Simulation summary

paramontroseite VO2, Mn_V, 25% Mn by DFT-r2SCAN -> lattice constant a 9.252 Å, lattice constant b 2.843 Å, lattice constant c 4.780 Å, mean distance from the doped site to its 6 nearest neighbours 1.900 Å, change in volume per atom -0.688 %
Ca2MnPd9 (P4/mmm, tetragonal), neutral Ca_Pd (site 2 of 4), 24-atom cell by DFT-r2SCAN -> density of states within about 0.4 eV of the Fermi level 0.564 states/eV per atom, spin polarisation near the Fermi level -9.67 %, net spin moment of the cell 9.781 μB, largest spin moment on one atom 4.244 μB
Ag2ZnSiTe4 (I-42m), neutral Ag vacancy, 32-atom cell by DFT-r2SCAN -> mean outward shift of the defect site's first shell of neighbours -0.205 Å, largest shift of a host atom 0.217 Å
K2TlVSe4 (I-42m), (100) surface, 7.8 Å film by DFT-HSE06 -> ionization potential 6.0 eV
Na2US3 (C2/m, monoclinic) by DFT-HSE06 -> largest spin moment on one atom 1.905 μB
Mn2Co3Si (Cmmm), (010) surface, 6.0 Å film by DFT-PBEsol -> surface energy 2.3 J/m2
TiIrCoSi (F-43m), As substituting for Si, 1 in 8 by DFT-PBEsol (remark: not the ground state; doubtful: the moment doesn't fit the electron count, so bands are partly filled on this k-mesh) -> density of states within about 0.4 eV of the Fermi level 0.698 states/eV per atom, spin polarisation near the Fermi level -37.99 %, net spin moment of the cell 15.48 μB, largest spin moment on one atom 1.428 μB
Hf3Zr3GeSi2 (P-62m, hexagonal) by r2SCAN+rVV10 (remark: doubtful: it includes the strain energy of another functional's geometry) -> formation energy -0.7 eV/atom
TiMoB4 (P6/mmm, hexagonal), neutral V_B, 24-atom cell, from the pure elements by r2SCAN+SOC -> formation energy 0.7 eV
Mn3Fe3PtCo (P4mm) by DFT-r2SCAN -> lattice constant a 3.705 Å, lattice constant c 7.835 Å, density 9.052 g/cm³, mean distance to the nearest neighbour 2.620 Å, mean distance from Co to its 12 nearest neighbours 2.662 Å
IrB3 (P63/mmc, hexagonal), Al_B (6-fold site), 1 in 54 by DFT-HSE06 -> substitution energy 2.2 eV
Hf2GaSi2 (C2/m, monoclinic) by PET-MAD-S 1.6 (machine-learned potential) -> volume 17 Å³/atom
MnNi3Ga2 (P-3m1, trigonal), (10-10) face, 7.0 Å film by DFT-HSE06 (remark: doubtful: the cells may be in different spin or electronic states, so their differences needn't come from the stated change) -> magnetic moment 0.9 μB/atom
Cu2ZnGaTe4 (I-42m, tetragonal), Co_Cu, 1 in 8 by DFT-r2SCAN -> density of states within about 0.4 eV of the Fermi level 0.379 states/eV per atom, spin polarisation near the Fermi level 4.74 %, net spin moment of the cell 2.616 μB, largest spin moment on one atom 2.280 μB
Ag5Cu3 (P-4m2) by DFT-PBEsol -> density of states within about 0.4 eV of the Fermi level 0.287 states/eV per atom
Pd2Au8Ag (C2/m), (100) surface, 14.0 Å film by HISS (remark: doubtful: it includes the strain energy of another functional's geometry) -> surface energy 1.3 J/m2
Ta3Nb4C7 (R-3m, rhombohedral) by DFT-r2SCAN -> formation energy -0.7 eV/atom
Ag7Cu2 (C2/m), neutral Ag vacancy (site 2 of 4), 36-atom cell, Cu-rich by PET-MAD-S 1.6 (machine-learned potential) -> formation energy 0.9 eV
BaLaFeO4 (I4mm, tetragonal), (100) face, 5.6 Å film by DFT-r2SCAN -> surface energy 1.0 J/m2
BaCrO4 (Cmcm, orthorhombic), (001) face, 15.9 Å film by TASK -> electron affinity 4.0 eV
Bi3Sb9Se10Cl2Te6 (P1), close pair by DFT (LDA) (remark: doubtful: it includes the strain energy of another functional's geometry) -> interaction energy of the pair (negative for attraction) -0.125 eV
Cu3Au-type TiIr3, Ag_Ti, 1 in 8 by mBEEF -> substitution energy 5.6 eV
Ti2Al (P63/mmc, hexagonal), (10-10) face, 11.7 Å film by DFT-PBEsol -> density of states within about 0.2 eV of the Fermi level 1.565 states/eV per atom
Ti5NbC2N4 (P3m1, trigonal), neutral V_N (site 1 of 4), 48-atom cell by DFT-PBEsol -> density of states within about 0.4 eV of the Fermi level 0.345 states/eV per atom
chalcopyrite MgSiP2, Re_Mg, 6.25% Re by DFT-PBEsol -> net spin moment of the cell 1 μB, largest spin moment on one atom 0.293 μB
Sr2ScO3Cl (P4/nmm, tetragonal) by DFT-r2SCAN -> lattice constant a 4.090 Å, lattice constant c 14.13 Å [experimental value: a = 4.081, c = 14.111 Å (single crystal, X-ray diffraction)]
LaY4Se5 (R-3m, rhombohedral), (11-20) face, 6.1 Å film by HSEsol -> work function 2.6 eV
CmCl3 (P63/m) by DFT-r2SCAN -> volume 25 Å³/atom
ScAu8Ag2 (C2/m, monoclinic) by r2SCAN+D3(BJ) -> volume 17 Å³/atom
CaWO4 (I41/a, tetragonal), Mg_W, 1 in 8 by DFT-HSE06 -> calculated widest gap near the Fermi level 3.124 eV, calculated gap between filled and empty levels 3.124 eV, net spin moment of the cell 4 μB, largest spin moment on one atom 0.827 μB
Ru4Co, thin (0001)-oriented layer, about 11 Å thick ({111} on the underlying cubic axes) by DFT-r2SCAN -> density of states within about 0.2 eV of the Fermi level 1.250 states/eV per atom, spin polarisation near the Fermi level 4.34 %, largest spin moment on one atom 1.924 μB
Ba2SrMg (P4/mmm, tetragonal), (110) face, 12.2 Å film by r2SCAN+SOC -> surface energy 0.4 J/m2